DFT results

AlGaS3 (R-3c) was studied in PBE+D3(BJ) (remark: doubtful: it includes the strain energy of another functional's geometry), where its E_f equals -0.85 eV atom⁻¹.
GeBiSbS4 (I-4m2) was studied in PET-OMat-S (machine-learned potential), where its E_f equals -0.17 eV atom⁻¹.
Within MACE-MPA-0 (machine-learned potential), ZnCo4Ge3 (R3) (remark: without LO-TO splitting) is found to have a highest-frequency Γ mode without LO–TO splitting of 281 cm^-1.
Within r2SCAN meta-GGA, Os2ThSi2 (I4/mmm) (under uniaxial strain of -1.5% in the [001] direction) is found to have a volume of 17.3 Å³/atom.
Within DFT (PBE), CoCrAs (P4/nmm) is found to have a net spin moment of 0.74 μB/atom.
Within rev-vdW-DF2, Al2Ge4O11 (P-1) (under uniaxial strain of -1% in the [010] direction) is found to have a me* of 0.43 m0.
Within PET-OMat-S (machine-learned potential), B20 manganese monosilicide ((001) in-plane biaxial strain of -1.5%) is found to have a volume of 11.3 Å³/atom. As measured, unstrained MnSi (P213) has a volume of 11.82 Å³/atom (diffraction).
AuInO (Cmme) was studied in PBE+D3, where its volume equals 21.2 Å³/atom.